* orthorhombic RbAuS2(100) surface in Cmcm, no. 63, 14.2 Å film: PBEsol surface energy per unit area 0.17 J m-2
* orthorhombic ordered Mg0.75Hg0.25S in Cmmm, no. 65, neutral V_Hg center, 32-atom cell: PBEsol (remark: doubtful: the moment doesn't fit the electron count, so bands are partly filled on this k-mesh) net spin magnetisation per cell 0.631 Bohr magnetons, maximum local spin moment 0.063 Bohr magnetons
* tetragonal InAl2P2Sb(100) surface in I-4m2, no. 119, 6.2 Å film: r2SCAN surface energy per unit area 0.80 J m-2
* triclinic Cd6SnSi5P9As3 in P1, no. 1, far pair: HISS (remark: doubtful: it includes the strain energy of another functional's geometry) pair interaction energy (negative = attractive) -0.037 eV
* tetragonal SrAu5Zn in I-4m2, no. 119: PET-MAD-S 1.6 (machine-learned potential) elastic modulus C11 79.53 GPa, elastic modulus C12 130.6 GPa, elastic modulus C13 65.11 GPa, elastic modulus C33 166.5 GPa, elastic modulus C44 16.73 GPa
* Co4Ni, (110) film, about 8 Å thick ({210} on the underlying cubic axes): r2SCAN workfunction 4.33 eV
* Hf5Zr2C3N4 in Cm: r2SCAN+D3(BJ) electronic density of states near the Fermi level (within about 0.4 eV) 0.228 states/eV per atom
* CrRh4, (110) thin film, about 13 Å thick ({210} on the underlying cubic axes): PBEsol workfunction 4.68 eV
* Y3AgIn3Ge2 in P31m, neutral In vacancy, 27-atom cell, from the pure elements: HSE06 (remark: doubtful: it includes the strain energy of another functional's geometry) formation energy E_f 0.85 eV
* monoclinic MnFe2Ni3 in C2/m, no. 12: r2SCAN magnetic moment per atom 1.93 Bohr magnetons per atom
* monoclinic FrAgSnCl2F4 in C2, no. 5: PBEsol shear modulus (VRH average) 5.66 GPa, aggregate Young's modulus Y (VRH) 15.13 GPa, max. Γ phonon freq. (computed cell) 512.5 cm^-1, energy of mixing ΔE_mix (reference states: FrAgSnF6 and FrAgSnCl6, both in space group P312) -19.29 meV/atom, Poisson's ratio from the Hill-averaged bulk and shear moduli 0.337, polycrystalline P-wave velocity 2.302 km s⁻¹
* tetragonal WZnAl2(100) surface in I-4m2, no. 119, 3.7 Å film: PET-MAD-S 1.6 (machine-learned potential) surface energy per unit area 2.26 J m-2
* tetragonal ordered Li2S0.5Se0.5(101) surface in P4/mmm, no. 123, 16.7 Å film: HSE06 ionisation energy 5.15 eV
* orthorhombic ordered Si0.5Ge0.25Sn0.25 in Pmm2, no. 25, As_Sn center (next to 2 Ge and 2 Sn), 1 in 8: MACE-MPA-0 (machine-learned potential) substitutional energy -0.28 eV
* tetragonal RhAu8(001) surface in I4/mmm, no. 139, 8.1 Å film: r2SCAN mean distance to the closest neighbouring atom 2.819 Å, slab thickness between the outermost nuclei 6.221 Å, minimum nearest-neighbour distance 2.804 Å
* M-yttrium niobate: RS-DDH calculated widest gap in the density of states around EF 5.776 eV, calculated HOMO-LUMO energy gap ΔEHL 5.776 eV [measured: band gap = 4.55 eV (monoclinic fergusonite, powder, UV-vis diffuse reflectance)]
* rhombohedral GaAl6As6Sb in R3m, no. 160, neutral V_As center (site 1 of 6), 42-atom cell, from the pure elements: r2SCAN (remark: doubtful) formation energy E_f 3.61 eV
* trigonal YScCu2O4(11-20) surface in P-3m1, no. 164, 5.0 Å film: HISS calculated Eg^dir 3.748 eV
* hexagonal TaNbCAs in P63mc, no. 186: LDA electronic density of states near the Fermi level (within about 0.4 eV) 0.343 states/eV per atom
* rhombohedral InSbSe2(11-20) surface in R-3m, no. 166, 10.4 Å film: HSEsol workfunction 4.23 eV
* orthorhombic TiCo(010) surface in Pnma, no. 62, 12.2 Å film: HSE06 (remark: doubtful: it includes the strain energy of another functional's geometry) surface energy per unit area 2.45 J m-2
* monoclinic La4SbTe2Se in P2/m, no. 10: r2SCAN electronic density of states near the Fermi level (within about 0.4 eV) 0.556 states/eV per atom
* tetragonal TaRh2Ni in P4/mmm, no. 123, neutral H_i center, 32-atom cell: r2SCAN electronic density of states near the Fermi level (within about 0.4 eV) 0.599 states/eV per atom
* rhombohedral HfPt2S6 in R-3, no. 148, 2D sheet, 2 layers: vdW-DF3-opt1 calculated band gap 1.29 eV
* trigonal Ti3TaGa2N2 in P3m1, no. 156, Sn_Ti center (site 2 of 3), 1 in 12: r2SCAN+rVV10 electronic density of states near the Fermi level (within about 0.4 eV) 0.418 states/eV per atom
* Y6CSe3S2 in C2/m, (100) surface, 9.5 Å film: r2SCAN electronic density of states near the Fermi level (within about 0.2 eV) 0.409 states/eV per atom
* tetragonal SrPd4Si2(001) surface in P42/mnm, no. 136, 3.8 Å film: HSE12s (remark: doubtful: it includes the strain energy of another functional's geometry) surface energy per unit area 1.23 J m-2
* monoclinic InSbSe in Pm, no. 6, 2D sheet, 1 layer: r2SCAN+rVV10 (remark: doubtful) E_vac − E_CBM 3.69 eV
* trigonal CrTiHfN3(11-20) surface in P3m1, no. 156, 4.6 Å film: HSE03 (remark: not the ground state) maximum local spin moment 3.035 Bohr magnetons
* tetragonal YMnRuC2 in I-4m2, no. 119, neutral V_Mn center, 25-atom cell: LDA electronic density of states near the Fermi level (within about 0.4 eV) 0.496 states/eV per atom, net spin magnetisation per cell 0.001 Bohr magnetons, maximum local spin moment 0.000 Bohr magnetons
* cubic ordered Hf0.5Ti0.5Mn2 in F-43m, no. 216, vanadium at the Ti position, 1 in 4: r2SCAN (remark: doubtful) substitutional energy 0.27 eV
* ordered WSe1.5Te0.5, 2D sheet: PBEsol calculated HOMO-LUMO energy gap ΔEHL 0.045 eV